* AlRu2 in P-3m1, on the lattice of Cu2Al: HSE06 hybrid DFT density of states within about 0.2 eV of the Fermi level 0.113 states/eV per atom, spin polarisation near the Fermi level -14.91 %, largest spin moment on one atom 1.562 μB
* GaPdHfLi in F-43m: SOGGA formation energy -0.63 eV per atom
* AlIn2P2As in Cm, at 2 GPa: HSE06 hybrid DFT longest distance from In to its first shell of neighbours 2.639 Å, change in volume -2.620 %
* hcp Rh in P63/mmc: r2SCAN+rVV10 volume 13.6 Å³ per atom [experiment: Rh (Fm-3m): volume = 13.75 Å³/atom (diffraction)]
* ZrNbAl4 in F-43m: SCAN formation energy -0.45 eV per atom
* Cs2GeCl5Br in I4mm, +0.8% uniaxial strain along [110]: vdW-DF2 volume 32.6 Å³ per atom
* ordered AlSnSe1.5S0.5 in Fmm2, -3% uniaxial strain along [010]: DFT-LDA density of states within about 0.2 eV of the Fermi level 0.233 states/eV per atom, energy relative to the unstrained cell 2.909 meV/atom, uniaxial stress, positive in tension -1.414 GPa
* Nb3VNi4 in I4mm: GGA-PBEsol density of states within about 0.4 eV of the Fermi level 0.804 states/eV per atom, shear modulus (Hill average) 52.32 GPa, Young's modulus (Hill average) 145.0 GPa, highest zone-centre vibration of the computed cell 266.8 cm⁻¹, energy of mixing from NbNi and VNi in the P4/nmm structure 22.23 meV/atom, Poisson's ratio (Hill average) 0.386
* AgAuK2S2 in C2/m: r2SCAN meta-GGA (remark: doubtful) hole mass (harmonic mean over directions) 0.452 m_e
* AlAu5Hf in P4/mmm: r2SCAN meta-GGA density 15.45 g/cm³, mean distance to the nearest neighbour 2.699 Å, lattice constant a 4.309 Å, lattice constant c 6.893 Å, mean distance from the Au site to its first shell of neighbours 2.923 Å
* BaAl2GaSi in I4mm: PET-MAD-S 1.6 (machine-learned potential) shear modulus (Hill average) 32.17 GPa, Young's modulus (Hill average) 80.76 GPa, elastic constant C11 94.07 GPa, elastic constant C12 38.47 GPa, elastic constant C13 43.47 GPa, elastic constant C33 63.54 GPa
* Ag2KSbSe4 in I-42m, +0.5% biaxial strain in the (100) plane: HSE06 hybrid DFT calculated band gap 1.12 eV